Calculated properties

According to r²SCAN, CaAg2Ge2 (I4/mmm) (+1% uniaxial strain along [110]) has a calculated energy gap of 0.00 eV.
According to GGA-PBEsol, AlZnPd₂ (No. 123) (on the lattice of Pd2AuAl) has a calculated energy gap of 0.00 eV.
According to GGA-PBEsol, WO₂ (tungsten dioxide) (No. 225) has a density of states N(E) averaged over approximately EF ± 0.4 eV of 1.229 states/eV per atom.
According to GGA-PBEsol, ordered Mg₀.₅Cd₀.₅Te (No. 8) has a volume of 33.8 Å^3/atom.
At the PET-OMAD-S (machine-learned potential) level, ordered Cd₀.₂₅Zn₀.₇₅S₀.₇₅Te₀.₂₅ (No. 8) (-1.5% uniaxial strain along [100]) (remark: without LO-TO splitting) shows a highest phonon wavenumber at q = 0 (without LO–TO splitting) of 306 cm^-1.
At the optB86b-vdW level, Al3AsSb2 (I-4m2) (-2.4% biaxial strain in the (001) plane) shows a calculated energy gap of 0.91 eV.
According to TM, CsCl-type ruthenium monosilicide (+2.25% shear strain between [110] and [001]) has a density of states N(E) averaged over approximately EF ± 0.2 eV of 0.111 states/eV per atom, an elastic strain energy of 1.817 meV per atom and a shear stress σs of 2.173 GPa.
According to DFT-LDA, hexagonal SnMn₃ (No. 194) has a density of states N(E) averaged over approximately EF ± 0.2 eV of 1.407 states/eV per atom, a near-EF spin polarization of 69.22 % and a largest on-site spin moment of 1.314 Bohr magnetons. Measurements on it find an ordered moment of 2.54 μB (single crystal, for Mn, single-crystal neutron diffraction at 300 K).